Calculated properties

When the scandium copper sulfide ScCuS2 (space group P-421m) is calculated with evGW0@r²SCAN, the calculated band gap Eg is 1.9 eV. In the lab, ScCuS2 (P3m1) shows a band gap of 2.05 eV (powder, diffuse reflection spectroscopy).
When chalcopyrite CuBSe2 (space group I-42d) is calculated with PBE0, the calculated band gap Eg is 3.1 eV.
When Sr2OS (space group R-3m) is calculated with HSEsol, the calculated band gap Eg is 3.3 eV.
We ran HISS on Ni6SiSb (space group P4/mmm) and found that its calculated band gap Eg is 0.0 eV.
When K4InI3Br2 (space group C2/m) is calculated with HSE06, the calculated band gap Eg is 3.4 eV.
We ran HSEsol on Mg2AgAu4 (space group I4/mmm) and found that its calculated band gap Eg is 0.0 eV.
When the Ba-Cu-Al compound Ba2CuAl (space group R3m) is calculated with HSE06, the calculated band gap Eg is 0.0 eV.
When HfPt2Se5Te (space group P3m1) (under biaxial strain of -2.4% in the (0001) plane) is calculated with HISS, the calculated band gap Eg is 0.6 eV.
When Zn2Cd2Se3Te (space group Pm) is calculated with evGW@r²SCAN, the calculated band gap Eg is 1.4 eV.
When the zirconium tin oxide ZrSn3O8 (space group Pmmm) is calculated with GW (G₀W₀@r²SCAN), the calculated band gap Eg is 3.5 eV.
We ran AK13 on the calcium silver selenide CaAg2Se2 (space group P-3m1) and found that its calculated band gap Eg is 1.9 eV.
We ran HSE06 on ordered In0.5Ga0.5N (space group I-42d) and found that its calculated band gap Eg is 1.5 eV. In experiments on In0.5Ga0.5N (alloy, wurtzite, P63mc), the band gap is 1.75 eV (film, 295 K, optical absorption).
We ran LDA on orthorhombic SrCuO2 (-3% (010) biaxial strain, out-of-plane dimension fixed) (remark: doubtful: a missing or small moment may come from starting with too little spin, or none) and found that its calculated band gap Eg is 0.0 eV. Measurements on unstrained SrCuO2 (Cmcm) find a band gap of 1.42 eV (single crystal, 300 K, polarized absorption).
We ran HSE06+D3(BJ) on beta-selenium dioxide (space group Pmc21) (under biaxial strain of -0.8% in the (001) plane) and found that its calculated band gap Eg is 5.4 eV.
We ran r²SCAN50 on MgZn2P2 (space group P-3m1) and found that its calculated band gap Eg is 3.4 eV.
We ran HSE06+D3(BJ) on the titanium tin selenide TiSn2Se6 (space group C2/m) and found that its calculated band gap Eg is 0.5 eV.